Compound	Symmetry	Case	Theory	Remark	Result	measured
ordered Sc₀.₇₅Ga₀.₂₅N	Cmmm, orthorhombic	(010)-plane biaxial strain: -0.5%	SOGGA	-	energy relative to the unstrained structure 0.744 meV/atom; average in-plane normal stress (+ tensile, − compressive) -2.097 GPa	-
Li₂O	Fm-3m, cubic	-	HSE06@PBE	-	calculated Eg 6.7 eV	band gap 8.0 eV
BCl3	P63/m	at 2 GPa	PBEsol+D3	-	calculated Eg 3.8 eV	-
SrHgF4	P4/nmm	2 + 2 superlattice	DFT-PBEsol	-	K0 86 GPa	-
VCrIr3Mn3	P-6m2	-2% uniaxial strain along [11-20]	DFT-r2SCAN	-	electronic density of states near the Fermi level (within about 0.2 eV) 1.241 states/eV per atom; energy relative to the unstrained structure 6.705 meV/atom; σ_uniaxial (tensile > 0) -8.946 GPa	-
ordered K₀.₅Na₀.₅CuTe₀.₅Se₀.₅	C2/m, monoclinic	-	HLE17	-	directional harmonic mean hole mass ⟨1/mh*⟩⁻¹ 0.310 m_0	-
ordered Sn₀.₅Ge₀.₅S₀.₂₅Se₀.₇₅	Pm, monoclinic	-	GW (G₀W₀@r²SCAN)	-	calculated Eg 1.1 eV	-
LuInB2O6	R-3	-	DFT-PBEsol	-	second-order elastic constant C13 113.0 GPa; second-order elastic constant C33 179.3 GPa; second-order elastic constant C44 70.18 GPa; νH 0.312; polycrystalline longitudinal sound velocity 6.374 km s⁻¹; polycrystalline transverse sound velocity 3.334 km s⁻¹	-
AgAuCuVTe₄	P222, orthorhombic	-	DFT-PBEsol	-	mean atomic volume 28 Å³/atom	-
Ga3Al2Sb5	C2	-	optB86b-vdW	doubtful: it includes the strain energy of another functional's geometry	E_f -0.1 eV atom⁻¹	-
IrCo₃Al₄	P4/mmm, tetragonal	-	SCAN	doubtful: it includes the strain energy of another functional's geometry	E_f -0.8 eV atom⁻¹	-
TiMoRuPt	Pmmm, orthorhombic	-	OFR2	-	E_f -0.4 eV atom⁻¹	-
Al₃PAs₂	I-4m2, tetragonal	(110)-plane biaxial strain: +1.6%	DFT-r2SCAN	-	mean atomic volume 22 Å³/atom	-
Hg₃PbSe₄	P-43m, cubic	-	DFT-HSE06	-	E_f -0.3 eV atom⁻¹	-
Ta3Nb5	P4/mmm	-	DFT-r2SCAN	-	electronic density of states near the Fermi level (within about 0.2 eV) 1.441 states/eV per atom	-
Zn₂TiO₄	Imma, orthorhombic	-	HSE12s+SOC	-	calculated direct gap Eg,dir 3.789 eV	Zn2TiO4 (cubic inverse spinel, Fd-3m): optical gap 3.44 eV (direct Tauc plot, phase assigned within multiphase powder, diffuse reflectance Tauc plot)
Sn4Ge7Si	P3m1	-3% biaxial strain in the (0001) plane	MS2	-	calculated Eg 0.0 eV	-
AgAlSTe	I2₁2₁2₁, orthorhombic	-	MACE-MPA-0 (machine-learned potential)	-	E_f -0.5 eV atom⁻¹	-
Ru₂CoNi₂	C2/m, monoclinic	-	MACE-MPA-0 (machine-learned potential)	-	maximum phonon frequency at Γ (simulation cell) 251.2 cm^-1; energy relative to the composition-weighted average of Ru₂Co₃ and Ru₂Ni₃ in their R-3m forms 5.609 meV/atom	-
Rb₄H₄TeSSe₂	Cm, monoclinic	-	r²SCAN+D3(BJ)-ATM+SOC	-	effective mass of electrons 0.40 m_0	-
MgLaAuGa	F-43m, cubic	-	MS-PBEl	-	E_f -0.6 eV atom⁻¹	-
Zr₆AlO	R-3, rhombohedral	-	DFT (LDA)	-	electronic density of states near the Fermi level (within about 0.2 eV) 0.909 states/eV per atom	-
Na2ZnSnCl6	R3	-	PET-MAD-S 1.6 (machine-learned potential)	-	K0 28 GPa	-
ordered Al₀.₅Ga₀.₅N	P4/mmm, tetragonal	-	PET-OMAD-S (machine-learned potential)	-	mean atomic volume 9 Å³/atom	-
PtS₂	P6₃mc, hexagonal	(0001)-plane biaxial strain: +0.8%	PET-OMAD-S+D3(BJ) (machine-learned potential)	doubtful: it relaxed to a cell whose proportions differ from the given one's by over 8%	mean atomic volume 17 Å³/atom	unstrained PtS2 (P-3m1): volume 18.26 Å³/atom (diffraction)
TiNbAu	P4/nmm, tetragonal	under 8 GPa	DFT-PBEsol	-	mean atomic volume 16 Å³/atom	-
MnPt	Pmma, orthorhombic	-	DFT-PBEsol	-	electronic density of states near the Fermi level (within about 0.4 eV) 0.659 states/eV per atom; maximum phonon frequency at Γ (simulation cell) 245.8 cm^-1; largest on-site spin moment 3.688 μB	MnPt (P4/mmm): ordered moment 4.3 μB (powder, for Mn, 295 K, neutron diffraction)
MgGeO₃	R32, rhombohedral	-	PET-OMAD-S (machine-learned potential)	-	G_VRH 96.65 GPa; Young's modulus E in the Hill approximation 246.1 GPa; second-order elastic constant C11 311.5 GPa; second-order elastic constant C12 125.4 GPa; second-order elastic constant C13 106.3 GPa; second-order elastic constant C33 327.3 GPa	-
SnGe2Si5	R3m	-	DFT-HSE06	doubtful: it includes the strain energy of another functional's geometry	E_f 0.1 eV atom⁻¹	-
CsZnInBr₄Cl₂	C2, monoclinic	-	mTASK	-	effective mass of electrons 2.06 m_0	-
Y₃InZn₂	P4/mmm, tetragonal	-	DFT (LDA)	-	electronic density of states near the Fermi level (within about 0.4 eV) 0.802 states/eV per atom	-
GaIn4As3P2	R3m	-	PBE0	-	calculated direct gap Eg,dir 1.136 eV	-